First-principles data

When a phosphorus atom occupying a selenium lattice site (next to 3 Hf) in HfTaSe4 in P-3m1 (1 in 16) is calculated with rev-vdW-DF2, the mean density of states in a window of roughly ±0.4 eV centred on E_F is 0.367 states/eV per atom.
When a bromine atom occupying a sulfur lattice site (site 1 of 3) in NbMoS3Se in P3m1 (1 in 12) is calculated with optB88-vdW (remark: doubtful: the cells may differ in a second way, such as a distortion that only some of them made, so their differences needn't come from the stated change), the mean density of states in a window of roughly ±0.4 eV centred on E_F is 0.484 states/eV per atom.
We ran PET-OMat-S (machine-learned potential) on a (110)-oriented Fe2CoNi surface in P4/mmm (6.0 Å film) and found that its E_surf is 2.05 J m⁻².
When a (11-20)-oriented CdNiSe2 surface in R3m (6.1 Å film) is calculated with GGA-PBE, the E_surf is 0.27 J m⁻².
When the (110) surface of chalcopyrite CuInSe2 in I-42d (8.3 Å film) is calculated with GGA-PBE, the IP is 5.00 eV. In experiments on CuInSe2 (I-42d), the ionisation energy is 5.65 eV (single crystal, (011) face, photoelectron spectroscopy).
When BaYbPBr in R3m is calculated with GGA-PBE (remark: 4f levels left out), the Hill-averaged shear modulus G_H is 17.37 GPa, the VRH-averaged elastic modulus E is 43.95 GPa, the elastic tensor component C11 is 59.16 GPa, the elastic tensor component C12 is 19.68 GPa and the elastic tensor component C13 is 19.04 GPa.
When a neutral oxygen interstitial in selenium (Se) in P3121 (27-atom cell, from the pure elements) is calculated with LDA (remark: doubtful: it includes the strain energy of another functional's geometry), the ΔE_f is -0.42 eV.
When a (11-20)-oriented BaAlSi surface in P-6m2 (6.4 Å film) is calculated with GGA-PBEsol (remark: doubtful), the mean density of states in a window of roughly ±0.2 eV centred on E_F is 0.429 states/eV per atom.
When a (100)-oriented Hf3Si2 surface in P4/mbm (7.0 Å film) is calculated with r²SCAN, the E_surf is 2.52 J m⁻².
We ran GGA-PBEsol on TaW3Mo in Fmm2 and found that its mean density of states in a window of roughly ±0.2 eV centred on E_F is 0.423 states/eV per atom, its Hill-averaged shear modulus G_H is 130.6 GPa, its VRH-averaged elastic modulus E is 340.6 GPa, its Poisson's ratio from the Hill-averaged bulk and shear moduli is 0.304, its polycrystalline longitudinal sound velocity is 5.184 km s⁻¹ and its S-wave velocity of the polycrystalline material is 2.752 km s⁻¹.
When a (11-20)-oriented AuCu2 surface in P-3m1 (6.8 Å film) is calculated with PBE+D3(BJ), the mean density of states in a window of roughly ±0.2 eV centred on E_F is 0.277 states/eV per atom.
We ran HSE06@PBE on ReNCl4 in I4 (remark: doubtful) and found that its computed maximum gap around the Fermi energy is 2.041 eV.